Sc3RuC4 (Immm): theory against experiment

### Volume
| source | value | notes |
|---|---|---|
| expt. | 11.51 Å³/atom | 293 K, diffraction |
| MACE-MPA-0 (machine-learned potential) | 11.49 Å³/atom | calculated |
| r2SCAN+rVV10 | 11.43 Å³/atom | calculated |
| r2SCAN meta-GGA | 11.5 Å³/atom | calculated |
| PET-MAD-S 1.6 (machine-learned potential) | 11.51 Å³/atom | calculated |
| DFT (PBE) | 11.58 Å³/atom | calculated |
| DFT (PBEsol) | 11.23 Å³/atom | calculated |
| DFT-LDA | 10.99 Å³/atom | calculated |
| SevenNet-0 (machine-learned potential) | 11.65 Å³/atom | calculated |
| PET-OMat-S (machine-learned potential) | 11.64 Å³/atom | calculated |
| r2SCANh | 11.44 Å³/atom | calculated |